First-principles data

crystal & symmetry & functional & cell volume per atom [Å³/atom] & expt. \\
\hline
InFeCa & #65 & r²SCAN & 23 & - \\
Ba3CuRu2O9 & Cmcm & r²SCAN & 14 & - \\
Fe$_4$S$_3$ & #139 & r2SCAN+rVV10 & 14 & - \\
Mo$_3$Sc$_2$Si$_4$ & #62 & r²SCAN & 16 & - \\
RuSc$_2$FeTe$_6$ & #6 & r2SCAN+rVV10 & 27 & - \\
HfGdB$_4$ & #191 & r²SCAN & 11 & - \\
CuSiO3 & Pbcn & r2SCAN+U & 11 & CuSiO3 (R-3): volume = 15.50 Å³/atom (diffraction) \\
Co4Pd & C2/c & r2SCAN+rVV10 & 12 & - \\
MgHfMn2 & Cm & r²SCAN & 18 & - \\
Pd$_3$FeSi$_2$ & #11 & r²SCAN & 14 & - \\
Ta$_5$Ge & #12 & r²SCAN & 18 & - \\
phosphorus(V) sulfide (P$_4$S$_{10}$) & #161 & r2SCAN+rVV10 & 27 & - \\
Fe3Zn3C & Pbcm & GGA-PBEsol & 11 & - \\
ordered Sn$_{0.5}$Ge$_{0.5}$ & #186 & r²SCAN & 29 & - \\
cobalt phosphoselenide (CoPSe) & #31 & r²SCAN & 15 & - \\
Nb$_3$CaLiO$_6$ & #188 & r²SCAN & 12 & - \\
Ni$_3$VP$_3$ & #15 & r2SCAN+rVV10 & 12 & - \\
Ag2Fe2ZrO5 & P-1 & r2SCAN+U & 13 & - \\
RhGa$_2$CuS$_5$ & #8 & r2SCAN+rVV10 & 19 & - \\
SrHgSb2O7 & Imma & HSE & 13 & - \\
copper(I) ferrite (CuFeO$_2$) & #161 & r2SCAN+U & 16 & CuFeO2 (R-3m): volume = 11.41 Å³/atom (diffraction) \\
IrBiYO$_5$ & #115 & r2SCAN+rVV10 & 13 & - \\
RuFeMn$_2$O$_6$ & #73 & r2SCAN+U & 11 & - \\
WSc$_2$C$_2$ & #15 & r²SCAN & 14 & - \\
AlIn$_2$AsP$_2$ & #186 & r2SCAN+rVV10 & 24 & - \\
ZrPtAg$_2$O$_5$ & #124 & r²SCAN & 14 & - \\
BiSi2Se6 & P21 & r2SCAN+rVV10 & 29 & - \\
SnHgCs$_2$Te$_4$ & #121 & r2SCAN+rVV10 & 39 & - \\
Sn$_2$NiTe$_3$ & #8 & r2SCAN+rVV10 & 28 & - \\
Ti$_4$YN$_5$ & #2 & r²SCAN & 11 & - \\
Mn$_7$SrO$_8$ & #156 & r2SCAN+U & 14 & - \\
MoIrO$_5$ & #15 & r2SCAN+rVV10 & 14 & - \\